Simulation summary

Formula	Space group	Theory	Remark	Bulk modulus [GPa]	expt.
Ag5AuIn4Sb4	P-1	SevenNet-l3i5 (machine-learned potential)	-	49	-
Mn3FeB4	Pm	PBEsol	-	291	-
Ag₂F₁₀MgZn₃	Cm	PET-MAD-S 1.6 (machine-learned potential)	-	71	-
AuBaSiZn₂	I4mm	PET-OMat-S (machine-learned potential)	-	58	-
Gd₂NbO₈Ta	P2	SevenNet-l3i5 (machine-learned potential)	-	137	-
PtAu3Pd2Cu6	I4mm	PET-OMat-S (machine-learned potential)	-	153	-
Pt3Au2	R-3m	EAM (force field)	-	185	-
B₂Ni₄PdPt	Amm2	PET-OMat-S (machine-learned potential)	-	211	-
indium monoselenide (InSe)	Cm	vdW-DF2	-	21	InSe (R3m): bulk modulus 34.6 GPa (the Reuss average, a lower bound, from the elastic constants)
Ag₄Cu₄Pt₃Ru₃	P1̄	r2SCAN	-	173	-
BCCuY	P4/nmm	PBEsol	-	149	-
Cr₃CsRb₂Se₆	Cm	PBEsol	-	48	-
Bi₂O₆Pb	P3̄1m	PBEsol	-	84	-
Ag₃Al₂GaS₆	P31m	vdW-DF3-opt2	-	78	-
Ag₂Au₃In	P2/m	PET-OMAD-S (machine-learned potential)	doubtful	119	-
F₆MnNi	R3̄	MACE-MPA-0 (machine-learned potential)	-	33	-